formula & symmetry & case & functional & remark & result & observed \\
\hline
CS₂ (carbon disulphide) & P4₂/mnm, #136 & - & TASK & doubtful & average electron effective mass 1.92 m_e & - \\
C₅H₁₀CdN₄O₄S₂ & P2₁2₁2₁, #19 & at a pressure of 2 GPa & rVV10 & - & average electron effective mass 3.66 m_e & - \\
ZrPt₂Ga & P4₂/mmc, #131 & - & SevenNet-0 (machine-learned potential) & - & Hill shear modulus 28.83 GPa; Young's modulus (Voigt–Reuss–Hill average) 82.14 GPa; elastic stiffness coefficient c11 207.2 GPa; elastic stiffness coefficient c12 185.0 GPa; elastic stiffness coefficient c13 146.2 GPa; elastic stiffness coefficient c33 263.4 GPa & - \\
La₂AsSe & C2/c, #15 & - & HSE06 & - & calculated band-gap energy 0.00 eV & - \\
ordered GaTe₀.₅Se₀.₅ & P3̄m1, #164 & at a pressure of 2 GPa & GW (G0W0@r²SCAN) & - & calculated lowest direct bandgap 1.246 eV & GaTe0.5Se0.5 (alloy, monoclinic, C2/m): band gap = 1.8 eV (nanostructure, photoluminescence) \\
Fe₃Pt₂Pd₃ & P4̄m2, #115 & - & EAM (force field) & - & volume per atom 13.4 Å³ per atom & - \\
Ti₄AlGaC₂ & P6̄m2, #187 & - & r2SCAN & - & formation energy from the elements -0.85 eV/atom & - \\
PtIr3Al4 & Im-3m & - & PBEsol & - & min. optical phonon freq. at Γ (imag. as negative) 84.51 cm^-1 & - \\
CaLaAuSSe₂ & Cmcm, #63 & at a pressure of 4 GPa & r2SCAN & - & average electron effective mass 0.29 m_e & - \\
Zr2Co2Ni & Immm & +1.6% biaxial strain in the (001) plane & r2SCAN & - & volume per atom 15.1 Å³ per atom & - \\
beta-elemental tin & I4₁/amd, #141 & uniaxially strained by +1.2% along [001] & r2SCAN & - & a 5.844 Å; cell parameter along the c axis 3.254 Å; D_calc 7.096 g/cm^3; mean nearest-neighbour distance 3.033 Å; minimum first-shell coordination distance d_min of Sn 3.033 Å; distance from tin to the furthest atom in its first coordination sphere 3.254 Å & unstrained Sn (white, tetragonal, I41/amd): density = 7.31 g/cm³ (298 K); unstrained Sn (β, I41/amd): a = 5.831, c = 3.182 Å \\
Zr₄TaC₄ & I4/m, #87 & - & r²SCAN+SOC & doubtful: it includes the strain energy of another functional's geometry & formation energy from the elements -0.92 eV/atom & - \\
HfAg & P4/nmm, #129 & [100]–[001] shear strain: +1.5% & r2SCAN & - & 589 nm reflectivity 55.17 %; 589 nm refractive index 3.826; optical constant k at λ = 589 nm 3.293; 193 nm refractive index 1.775; optical constant k at λ = 193 nm 1.785 & - \\
Ca₅Mg₄Al & P4/mmm, #123 & - & LDA & doubtful: it includes the strain energy of another functional's geometry & formation energy from the elements -0.11 eV/atom & - \\
Zn₇S₂Se₂Te₃ & R3m, #160 & - & PBEsol & - & formation energy from the elements -0.54 eV/atom & - \\
LiReO4 & I41cd & - & r2SCAN & - & D_calc 4.852 g/cm^3; mean nearest-neighbour distance 1.759 Å; a 13.67 Å; cell parameter along the c axis 7.536 Å; mean distance between the lithium site and the 4 closest atoms 1.951 Å & LiReO4 (P-1): density = 4.81 g/cm³ \\
Ti₂Rh₂ZnGa & C2/m, #12 & - & r2SCAN & - & D_calc 8.070 g/cm^3; mean nearest-neighbour distance 2.593 Å; a 8.378 Å; unit-cell edge length b 4.213 Å; cell parameter along the c axis 5.091 Å; conventional-cell β 90.24 deg & - \\
C12H14Cl2N2O8 & P-1 & at 1.5 GPa & G0W0+BSE & - & Eb (lowest direct exciton) 1.104 eV; optical gap (lowest bright exciton) 5.061 eV; n(589 nm) with excitonic effects 1.687 & - \\
Fe₆CoNi₃ & P4mm, #99 & - & MEAM (force field) & without LO-TO splitting & top zone-centre optical mode 268 cm^-1 & - \\
C₆H₆In₂F₂O₄ & P1̄, #2 & at a pressure of 1 GPa & rVV10 & - & average electron effective mass 0.95 m_e & - \\
Ca₂Pt₂Al & Immm, #71 & uniaxially strained by +1.5% along [001] & r2SCAN & - & volume per atom 21.5 Å³ per atom & - \\
TiMo4Ge3 & I4/mmm & on the lattice of TiRu4Ge3 & BEEF-vdW & - & average DOS within approximately ±0.2 eV of the Fermi level 0.943 states/eV per atom & - \\
La2Cu2ZnCd & P-3m1 & - & PBEsol & - & min. optical phonon freq. at Γ (imag. as negative) 42.19 cm^-1 & - \\
ScHf2TaC4 & P2/m & - & BEEF-vdW & - & formation energy from the elements -0.86 eV/atom & - \\